Compound; Space group; Method; Theoretical bandgap [eV]; expt.
CuSbSe; Pmn2_1; DFT-r2SCAN; 0.00; -
silver metasilicate; Cmc2_1; DD-r2SCANH with spin-orbit coupling; 2.52; -
CdCs2SnTe4; I-4; DFT-HSE06; 1.80; -
InO6Sc3; Cmc2_1; DFT-r2SCAN; 3.32; -
alpha-stannous selenide; Pnma; an optimally tuned hybrid with spin-orbit coupling; 1.02; band gap = 0.9 eV (orthorhombic GeS type)
Sb5O7I; Pnn2; DFT-HSE06; 3.60; Sb5O7I (2MC, P21/c): optical gap = 3.3 eV (single crystal, 298 K, optical absorption edge)
SiSeS; P21/c; DD-r2SCANH with spin-orbit coupling; 4.38; -
CsCl-type AgMg; -; DFT-r2SCAN; 0.00; band gap = 0 eV (metallic, no gap)
germanium disulphide; P4_2/nmc; TASK; 2.22; GeS2 (phase not stated): band gap = 3.4 eV
BeCd4Te5; I-4; HSEsol; 1.95; -
TlHgO; C2/m; DFT-HSE06; 1.57; -
cubic perovskite BaRuO3; Pm-3m; DFT-r2SCAN; 0.00; -